Simulation summary

Li₂MgZnSb₂ (No. 122) | r2SCAN | largest principal effective mass of holes: 0.37 m0 | hole density-of-states effective mass: 1.33 m0 | separation ΔE between the top valence band and the next lower band at the hole band edge: 0.00 eV | minimum VB1–VB2 splitting over states near the VBM: 0.00 eV
PbGeTeO₆ (No. 149) | r2SCAN | largest principal effective mass of holes: 0.97 m0 | separation ΔE between the top valence band and the next lower band at the hole band edge: 1.48 eV | minimum energy separation to the next conduction band for states near the CBM: 2.69 eV | minimum VB1–VB2 splitting over states near the VBM: 1.33 eV | energy separation between the CBM and the opposite-spin conduction band edge: 0.00 eV | depth of the highest opposite-spin valence state below the valence band maximum: 0.00 eV
perovskite BaHfS₃ | r2SCAN+rVV10 | largest principal effective mass of holes: 1.59 m0 | separation ΔE between the top valence band and the next lower band at the hole band edge: 0.04 eV | minimum energy separation to the next conduction band for states near the CBM: 0.03 eV | minimum VB1–VB2 splitting over states near the VBM: 0.00 eV | energy separation between the CBM and the opposite-spin conduction band edge: 0.00 eV | depth of the highest opposite-spin valence state below the valence band maximum: 0.00 eV
NaCrSnS₄ (No. 6) | r2SCAN | largest principal effective mass of holes: 31.26 m0 | separation ΔE between the top valence band and the next lower band at the hole band edge: 0.20 eV | minimum energy separation to the next conduction band for states near the CBM: 0.85 eV | minimum VB1–VB2 splitting over states near the VBM: 0.09 eV
Ba₃Pb₅S₈ (No. 166) | r2SCAN+rVV10 | largest principal effective mass of holes: 0.22 m0 | separation ΔE between the top valence band and the next lower band at the hole band edge: 1.16 eV | minimum energy separation to the next conduction band for states near the CBM: 0.02 eV | minimum VB1–VB2 splitting over states near the VBM: 0.89 eV | energy separation between the CBM and the opposite-spin conduction band edge: 0.00 eV | depth of the highest opposite-spin valence state below the valence band maximum: 0.00 eV
Na₃Ba₃Bi₂Sb (No. 189) | r2SCAN+rVV10 | largest principal effective mass of holes: 0.88 m0 | separation ΔE between the top valence band and the next lower band at the hole band edge: 0.32 eV | minimum energy separation to the next conduction band for states near the CBM: 0.13 eV | minimum VB1–VB2 splitting over states near the VBM: 0.22 eV | heavier-carrier mean m*: 0.37 m0 | contrast between the preferred directions of electrons and holes: 1.8
α-SnS (No. 62) | r2SCAN | largest principal effective mass of holes: 1.19 m0 | hole density-of-states effective mass: 0.61 m0 | separation ΔE between the top valence band and the next lower band at the hole band edge: 0.48 eV | minimum VB1–VB2 splitting over states near the VBM: 0.00 eV; vs experiment: hole mass 0.95 m_e (orthorhombic, density-of-states)
coesite (SiO₂) | r2SCAN | largest principal effective mass of holes: 9.04 m0 | separation ΔE between the top valence band and the next lower band at the hole band edge: 0.08 eV | minimum energy separation to the next conduction band for states near the CBM: 2.56 eV | minimum VB1–VB2 splitting over states near the VBM: 0.04 eV | energy separation between the CBM and the opposite-spin conduction band edge: 0.00 eV | depth of the highest opposite-spin valence state below the valence band maximum: 0.00 eV
beta-BiI (No. 12) | r2SCAN+rVV10 | largest principal effective mass of holes: 10.45 m0 | separation ΔE between the top valence band and the next lower band at the hole band edge: 0.50 eV | minimum energy separation to the next conduction band for states near the CBM: 0.33 eV | minimum VB1–VB2 splitting over states near the VBM: 0.31 eV | heavier-carrier mean m*: 0.78 m0
B4 MgS | r2SCAN+rVV10 | largest principal effective mass of holes: 3.27 m0 | separation ΔE between the top valence band and the next lower band at the hole band edge: 0.12 eV | minimum energy separation to the next conduction band for states near the CBM: 1.20 eV | minimum VB1–VB2 splitting over states near the VBM: 0.03 eV
LiBiS₂ (No. 166) | r2SCAN | largest principal effective mass of holes: 1.48 m0 | separation ΔE between the top valence band and the next lower band at the hole band edge: 1.12 eV | minimum energy separation to the next conduction band for states near the CBM: 0.93 eV | minimum VB1–VB2 splitting over states near the VBM: 0.96 eV | energy separation between the CBM and the opposite-spin conduction band edge: 0.00 eV | depth of the highest opposite-spin valence state below the valence band maximum: 0.00 eV
Ba3O2(O2) (I4/mmm) | r2SCAN (remark: or more) | largest principal effective mass of holes: 50 m0
LiSbO3 (Pnna) | r2SCAN | largest principal effective mass of holes: 8.60 m0 | separation ΔE between the top valence band and the next lower band at the hole band edge: 0.32 eV | minimum energy separation to the next conduction band for states near the CBM: 1.91 eV | minimum VB1–VB2 splitting over states near the VBM: 0.14 eV | energy separation between the CBM and the opposite-spin conduction band edge: 0.00 eV | depth of the highest opposite-spin valence state below the valence band maximum: 0.00 eV
Sr₂MgO₂Cl₂ (No. 139) | r2SCAN+rVV10 (remark: or more) | largest principal effective mass of holes: 50 m0
RhSbS (P213) | r2SCAN+rVV10 | largest principal effective mass of holes: 0.46 m0 | separation ΔE between the top valence band and the next lower band at the hole band edge: 0.52 eV | minimum energy separation to the next conduction band for states near the CBM: 0.00 eV | minimum VB1–VB2 splitting over states near the VBM: 0.14 eV | m*_max (electrons and holes, all directions): 2.27 m0
MgZn(OH)₄ (No. 164) | r2SCAN+rVV10 (remark: or more) | largest principal effective mass of holes: 50 m0
C₅H₄ (No. 12) | r2SCAN+rVV10 (remark: or more) | largest principal effective mass of holes: 50 m0
ScI₃ (No. 194) | r2SCAN+rVV10 | largest principal effective mass of holes: 7.38 m0 | separation ΔE between the top valence band and the next lower band at the hole band edge: 0.81 eV | minimum energy separation to the next conduction band for states near the CBM: 0.07 eV | minimum VB1–VB2 splitting over states near the VBM: 0.18 eV | m*_max (electrons and holes, all directions): 7.38 m0 | heavier of the conduction- and valence-band DOS masses: 2.20 m0
MgHg₂MnTe₄ (No. 121) | r2SCAN+rVV10 | largest principal effective mass of holes: 1.85 m0 | separation ΔE between the top valence band and the next lower band at the hole band edge: 0.00 eV | minimum energy separation to the next conduction band for states near the CBM: 0.49 eV | minimum VB1–VB2 splitting over states near the VBM: 0.00 eV
Sn₃Te₂I₂ (No. 166) | r2SCAN+rVV10 | largest principal effective mass of holes: 0.70 m0 | separation ΔE between the top valence band and the next lower band at the hole band edge: 1.09 eV | minimum energy separation to the next conduction band for states near the CBM: 0.22 eV | minimum VB1–VB2 splitting over states near the VBM: 0.75 eV | electron effective mass averaged in the layer plane: 0.22 m0
CrSBr (No. 131) | r2SCAN | largest principal effective mass of holes: 2.66 m0 | separation ΔE between the top valence band and the next lower band at the hole band edge: 0.29 eV | minimum energy separation to the next conduction band for states near the CBM: 0.14 eV | minimum VB1–VB2 splitting over states near the VBM: 0.19 eV
β-TeO₃ | a calculation of effective masses (r2SCAN on HSE06's structure, without spin-orbit coupling) | largest principal effective mass of holes: 4.51 m0 | separation ΔE between the top valence band and the next lower band at the hole band edge: 0.07 eV | minimum VB1–VB2 splitting over states near the VBM: 0.00 eV | energy separation between the CBM and the opposite-spin conduction band edge: 0.00 eV | depth of the highest opposite-spin valence state below the valence band maximum: 0.00 eV
Y₂CI₂ (No. 164) | r2SCAN+rVV10 | largest principal effective mass of holes: 3.60 m0 | separation ΔE between the top valence band and the next lower band at the hole band edge: 0.00 eV | minimum energy separation to the next conduction band for states near the CBM: 3.13 eV | minimum VB1–VB2 splitting over states near the VBM: 0.00 eV | hole effective mass averaged in the layer plane: 0.59 m0
half-Heusler YNiBi (No. 216) | r2SCAN+rVV10 | largest principal effective mass of holes: 0.28 m0 | separation ΔE between the top valence band and the next lower band at the hole band edge: 0.00 eV | minimum energy separation to the next conduction band for states near the CBM: 2.07 eV | minimum VB1–VB2 splitting over states near the VBM: 0.00 eV | heavier-carrier mean m*: 0.62 m0; vs experiment: hole mass 0.4 m_e (powder, 300 K, density-of-states mass from Seebeck and Hall data)
Pb4Al2O7 (P-3m1) | r2SCAN | largest principal effective mass of holes: 4.09 m0 | separation ΔE between the top valence band and the next lower band at the hole band edge: 0.37 eV | minimum energy separation to the next conduction band for states near the CBM: 1.50 eV | minimum VB1–VB2 splitting over states near the VBM: 0.28 eV | energy separation between the CBM and the opposite-spin conduction band edge: 0.00 eV | depth of the highest opposite-spin valence state below the valence band maximum: 0.00 eV
monoclinic NaSbS₂ (No. 15) | r2SCAN+rVV10 | largest principal effective mass of holes: 0.84 m0 | separation ΔE between the top valence band and the next lower band at the hole band edge: 0.90 eV | minimum energy separation to the next conduction band for states near the CBM: 0.00 eV | minimum VB1–VB2 splitting over states near the VBM: 0.82 eV
AgAlS₂ (No. 156) | r2SCAN+rVV10 | largest principal effective mass of holes: 1.26 m0 | separation ΔE between the top valence band and the next lower band at the hole band edge: 0.47 eV | smallest direct gap between the first and second conduction bands near the band edge: 1.81 eV | minimum VB1–VB2 splitting over states near the VBM: 0.00 eV
BiTeBr (P3m1) | r2SCAN+rVV10 | largest principal effective mass of holes: 0.93 m0 | separation ΔE between the top valence band and the next lower band at the hole band edge: 0.68 eV | minimum energy separation to the next conduction band for states near the CBM: 0.78 eV | minimum VB1–VB2 splitting over states near the VBM: 0.56 eV | m*_max (electrons and holes, all directions): 0.93 m0 | heavier of the conduction- and valence-band DOS masses: 1.59 m0
CuGeSiP₃ (No. 9) | r2SCAN+rVV10 | largest principal effective mass of holes: 14.61 m0 | separation ΔE between the top valence band and the next lower band at the hole band edge: 0.20 eV | minimum VB1–VB2 splitting over states near the VBM: 0.13 eV | heavier-carrier mean m*: 0.40 m0 | contrast between the preferred directions of electrons and holes: 18.3
BaMnSbF (P4/nmm) | r2SCAN (remark: or more) | largest principal effective mass of holes: 50 m0
CdZn2TeO6 (R3) | r2SCAN | largest principal effective mass of holes: 7.49 m0 | separation ΔE between the top valence band and the next lower band at the hole band edge: 0.08 eV | minimum energy separation to the next conduction band for states near the CBM: 3.66 eV | minimum VB1–VB2 splitting over states near the VBM: 0.00 eV | energy separation between the CBM and the opposite-spin conduction band edge: 0.00 eV | depth of the highest opposite-spin valence state below the valence band maximum: 0.00 eV
ilmenite NaSbO3 (R-3) | r2SCAN | largest principal effective mass of holes: 11.94 m0 | separation ΔE between the top valence band and the next lower band at the hole band edge: 0.14 eV | smallest direct gap between the first and second conduction bands near the band edge: 3.19 eV | minimum VB1–VB2 splitting over states near the VBM: 0.00 eV